First-principles data

NiAs-type CoSb (P63/mmc) was studied in PBEsol, where its DOS near E_F (about ±0.2 eV) equals 0.636 states/eV per atom and its average Fermi velocity equals 5.171 10⁵ m/s.
Within LDA, In4GaAsSb4 (R-3m) (at 1 GPa) is found to have a volume of 24.8 A^3/atom.
Within MACE-MPA-0 (machine-learned potential), HfN (P63/mmc, hexagonal) (under uniaxial strain of +1.2% in the [0001] direction) is found to have a lowest Γ-point phonon frequency excluding acoustic modes (imaginary reported as negative) of 112.8 cm⁻¹.
MgO4Zn3 (I-42m, tetragonal) (+3% biaxial strain in (100), no Poisson relaxation) was studied in PBE (remark: without LO-TO splitting), where its top zone-centre optical mode equals 478 cm⁻¹.
Within PET-MAD-S 1.6 (machine-learned potential), AsBInN (R3m, rhombohedral) (in the GaBNAs lattice) is found to have a lowest Γ-point phonon frequency excluding acoustic modes (imaginary reported as negative) of 93.24 cm⁻¹.
GaInSb2 (P3m1, trigonal) ((0001)-plane biaxial strain: -1%) was studied in PBEsol, where its strain along the (0001) plane normal equals 0.494 %.
Within PBEsol, O6PbSnTiZr (Imm2, orthorhombic) ((001)-plane biaxial strain: -1.2%) is found to have a volume of 13.4 A^3/atom.
Au3CuSn4 (P-3m1, trigonal) was studied in PBE, where its K_0 equals 75 GPa.
Ag3KLi4S4 (P-43m, cubic) was studied in PBEsol (remark: doubtful: the cell is unstable against strain in DFT), where its second-order elastic constant C11 equals 79.20 GPa, its second-order elastic constant C12 equals 40.75 GPa and its second-order elastic constant C44 equals -2.13 GPa.
Within PBEsol, Al3Pt5 (Pbam, orthorhombic) ((001)-plane biaxial strain: -1.2%) is found to have a cell parameter a of 5.345 Å, a unit cell dimension b of 10.63 Å, a cell parameter along the c axis of 4.009 Å, a ρ_calc of 15.40 g/cm^3, a mean NN distance of 2.559 Å and a shortest center-to-vertex distance in the Pt coordination polyhedron of 2.506 Å. Experimentally, Al3Pt5 (Ge3Rh5 type, Pbam) has a = 5.417, b = 10.704, c = 3.956 Å (powder XRD with LaB6 standard, on the paper's own axes). Experimentally, unstrained Al3Pt5 (Pbam) has a density of 15.342 g/cm³ (X-ray).
Ge3Pt4Si (Pm, monoclinic) was studied in MACE-MPA-0 (machine-learned potential), where its volume equals 16.4 A^3/atom.
Fe3NiPdPt (Amm2, orthorhombic) (+1.6% [100] uniaxial strain, lateral dimensions fixed) was studied in SevenNet-0 (machine-learned potential), where its strain-induced change in total energy equals 2.148 meV/atom and its uniaxial stress (tension positive) equals 3.316 GPa.
Mg2PdPt (Fm-3m, cubic) (under uniaxial strain of -1% in the [111] direction) was studied in LDA, where its DOS near E_F (about ±0.2 eV) equals 0.355 states/eV per atom and its average Fermi velocity equals 7.942 10⁵ m/s.
Within PBE, CoNiCu (P3m1) is found to have a computed electronic band gap of 0.00 eV.
Within CHGNet 0.3.0+D3(BJ) (machine-learned potential), InN4Sc3 (Pm-3m, cubic) (-2.4% biaxial strain in (001), no Poisson relaxation) is found to have a strain-induced change in total energy of 17.36 meV/atom and a mean in-plane stress σ_∥ (positive = tensile) of -10.94 GPa.
MgPbZn2Te4 (P-4m2) was studied in r2SCAN, where its directional harmonic mean hole mass ⟨1/m_h*⟩⁻¹ equals 0.704 m_e.